DFT results

vdW-DF gives Sr5Ta2Nb2O15 (space group #164) an electron effective mass of 0.75 m_e.

DFT (r2SCAN) gives the aluminum nitride(001) surface (space group #225) (10.1-Å-thick slab) a γ_surf of 1.52 J/m^2.

SevenNet-l3i5 (machine-learned potential) predicts that Lu3InAl4O12 (space group #146) has a bulk modulus B of 154 GPa.

DFT (PBE) predicts that the WGeSi(110) surface (space group #107) (11.6-Å-thick slab) has a γ_surf of 1.95 J/m^2.

Experimentally, bulk K2SiF6 (Fm-3m) has an optical gap of 9.6 eV (powder, 7.3 K, exciton peak in synchrotron VUV luminescence excitation spectrum). DFT (PBEsol) gives the cubic potassium fluorosilicate(110) surface (space group #225) (11.5-Å-thick slab) a theoretical bandgap of 6.96 eV.

DFT (PBE) gives the delta-Ni2Al3(0001) surface (4.9-Å-thick slab) a γ_surf of 1.62 J/m^2.

Measurements on bulk C (diamond, Fd-3m) find a band gap of 5.48 eV (CVD). non-SCC DFTB+LJ (tight binding) predicts that the (10-11) surface of lonsdaleite (C) (space group P63/mmc) (8.7 Å film, hydrogen-capped) has a theoretical bandgap of 8.04 eV.

DFT (PBE) gives the Al2GaP2As(11-20) surface (space group #156) (3.9-Å-thick slab) a mean nearest-neighbor separation of 2.329 Å, a separation of the film's two opposite outermost atomic planes of 2.636 Å and a shortest interatomic contact of 2.301 Å.

DFT (PBE) predicts that an iron dopant on a titanium site (FeTi) in STO (space group #160) (substituted fraction x = 1/7) has a substitutional energy of 6.44 eV.

optB86b-vdW gives SrCaIr3O8 (space group #160) (remark: doubtful: it includes the strain energy of another functional's geometry) a mixing enthalpy with respect to R-3m Ca2Ir3O8 and R-3m Sr2Ir3O8 of 3.632 meV/atom.

DFT-LDA gives a (110) surface slab of WMo2 (thickness ~9 Å, Re replacing the outermost Mo atoms) a density of states within about 0.2 eV of the Fermi energy of 0.970 states/eV per atom.

HSE06@PBE gives B4PN3 (space group #215) a theoretical largest eigenvalue gap in the neighborhood of the Fermi level of 2.860 eV and a theoretical E_gap (HOMO-LUMO) of 2.860 eV.